DFT results

formula	symmetry	system	observed	theory	remark	result
FeC2	Cmmm	on the lattice of FeB2	-	HSE06	-	DOS within ~0.4 eV of EF 0.136 states/eV per atom; spin polarisation near the Fermi level -53.16 %; maximum local spin moment 2.127 μB
PdSi2	I4/mcm	-	-	r2SCAN	without LO-TO splitting	ω_max(Γ) 379 1/cm
TiTe2	Fd-3m	-	TiTe2 (P-3m1): density = 6.28 g/cm³	r2SCAN	-	mass density 5.888 g/cm³; ⟨dNN⟩ 2.782 Å; unit-cell parameter a 11.10 Å; mean bond length between the Te site and its 3 nearest neighbours 2.782 Å
BaZnGe	Cmcm	-	-	r2SCAN+rVV10	-	DOS within ~0.4 eV of EF 0.283 states/eV per atom
SrCaIr2Fe2Sn4	C222	-	-	optB86b-vdW	not the ground state	net spin moment 0.45 μB per atom
ScW2Al4	I4/mmm	-	-	HSE06	-	DOS within ~0.2 eV of EF 0.356 states/eV per atom
MnRu2As	Fm-3m	-	-	RPA@PBEsol	doubtful: it includes the strain energy of another functional's geometry	ΔEf -0.21 eV/atom
Nb2RuZn	P4/mmm	-	-	r2SCAN	-	unit-cell parameter a 2.964 Å; lattice parameter c 7.264 Å; mass density 9.165 g/cm³; ⟨dNN⟩ 2.745 Å; average distance d_avg from Nb to the 8 nearest atoms 2.774 Å
Ni2Ge	P63/mmc	-	-	HISS	-	calculated VBM–CBM gap 0.00 eV
Mo5RhAl2	P-4m2	-	-	r2SCAN	-	phonon resistivity ρph perpendicular to c at T = 300 K 37.86 uOhm cm; c-axis resistivity due to electron-phonon scattering at 300 K 43.43 uOhm cm; e-ph coupling constant 0.620; electron mean free path at 300 K 3.476 nm
K2HfCl2Br4	C2/m	-	-	r2SCAN	-	lowest optical phonon frequency at Γ (imaginary shown as negative) -27.90 1/cm; mean electronic dielectric constant ε∞ 3.023; isotropically averaged refractive index n(λ → ∞) 1.739
Sc2SiSe	R-3m	-	-	MACE-MPA-0 (machine-learned potential)	-	ΔEf -1.18 eV/atom
Al5P2As2Sb	I-4m2	-	-	PET-OMat-S (machine-learned potential)	without LO-TO splitting	ω_max(Γ) 419 1/cm
PdAu2InSb	P3m1	-	-	PBEsol	-	cell volume per atom 20.5 Å³/atom
PbNb2O6	C2/m	-	PbNb2O6 (R3m): volume = 13.62 Å³/atom (diffraction)	HSEsol	-	cell volume per atom 14.5 Å³/atom
GaInF4	C2/c	-	-	HSE03+SOC	-	cell volume per atom 14.9 Å³/atom
ZrHf2SSe5	P3m1	-	-	HSE06+D3(BJ)	-	calculated lowest direct bandgap 1.783 eV; harmonic average of the effective mass of holes over crystal directions 0.299 m0; Voigt–Reuss–Hill shear modulus 32.39 GPa; VRH-averaged elastic modulus E 77.90 GPa; elastic stiffness constant C11 135.8 GPa; elastic stiffness constant C12 25.40 GPa
TeSe2	R-3m	-	-	r2SCAN+D3(BJ)	-	cell volume per atom 27.9 Å³/atom
Hf3ZrTa2Nb2Ge4	C2	-	-	PBEsol	-	ΔEf -0.67 eV/atom
Ge3Si7	Imm2	-	Si0.7Ge0.3 (alloy, amorphous): optical gap = 1.5 eV (film, hydrogenated (a-SiGe:H), Tauc plot)	HSE06	-	calculated VBM–CBM gap 0.95 eV
ZrTa2Ti3	P4/mmm	-	-	HSE06	-	cell volume per atom 18.7 Å³/atom
L12 Pt3Ag	Pm-3m	biaxial ε∥ = +0.8%, (001) plane	-	HSE06	-	lowest optical phonon frequency at Γ (imaginary shown as negative) 119.7 1/cm
Mg3Y4Al	P4/mmm	-	-	r2SCAN	-	ρ(300 K) 64.3 uOhm cm
delafossite PdCoO2	-	[11-20]–[0001] shear strain: +1.2%	PdCoO2 (R-3m): plasma energy = 0.285 eV (along c, at room temperature, from a fit to reflectance spectra, on a single crystal)	r2SCAN	-	DOS within ~0.2 eV of EF 0.127 states/eV per atom; direction-averaged ωp 3.763 eV; mean ρ0 × λ over crystal directions 23.32 10⁻¹⁶ Ω m²; elastic strain energy 0.282 meV/atom; tangential stress 0.736 GPa